Computed values

formula & space group & theory & result & lab value \\
\hline
Bi2Pd(SeO3)4 & P21/c & DFT (r2SCAN) & calculated least direct gap with spin-orbit coupling 2.26 eV & band gap 2.06 eV (powder, diffuse reflectance absorption edge) \\
RbKCaF4 & I4mm & DFT (r2SCAN) & nearest neighbours (Ca–F) 2.20 Å; nearest neighbours (K–F) 2.61 Å; nearest neighbours (Rb–F) 2.63 Å & - \\
TbB2C2 & P4/mbm & DFT (r2SCAN) & unscreened plasma energy of free electrons 5.28 eV; lowest plasmon 1.67 eV; width of clear window above plasmon 0.00 eV; plasmonic quality −ε1/ε2 at 633 nm 0.03; sunlight absorbed by an opaque piece 48 %; daylight through a 10 nm film 66 % & - \\
Cs2NaRh3F12 & R-3m & r²SCAN shifted to the HSE06 gap & onset of direct absorption at 1 per μm 3.40 eV; calculated onset above band gap 0.03 eV; onset of direct absorption at 10 per μm 4.10 eV; direct absorption at 589 nm 0.00 per μm; efficiency of an ideal solar cell 0.5 μm thick by direct absorption 1.7 % & - \\
HgS & Pm-3n & r²SCAN+rVV10 & calculated least direct gap 0.08 eV; calculated band gap with spin-orbit coupling 0.07 eV & HgS (red HgS, P3121): band gap 2.1 eV; HgS (α (cinnabar, hexagonal), P3121): band gap 2.0 eV \\
Hf2ZrNiPd3As4 & Pm & DFT (r2SCAN) & electrons per atom (filled shells, Hf 5d) 3.0; band centre from the Fermi level (filled shells, Hf 5d) -3.24 eV; electrons per atom (filled shells, Zr 4d) 3.1; band centre from the Fermi level (filled shells, Zr 4d) -3.04 eV; electrons per atom (filled shells, Ni 3d) 8.9; band centre from the Fermi level (filled shells, Ni 3d) -2.06 eV & - \\
AgAu2Zn & Imm2 & DFT (r2SCAN) & interband ε2 (0.5 eV) 45; interband ε2 (0.75 eV) 56; interband ε2 (1 eV) 25; interband ε2 (1.25 eV) 12; interband ε2 (1.5 eV) 7.0; interband ε2 (2 eV) 3.8 & - \\
FrSrAs & P4/nmm & r²SCAN+rVV10 & energy above hull 0.0 meV/atom; density 5.17 g/cm³; formation energy with spin-orbit coupling -0.995 eV/atom & - \\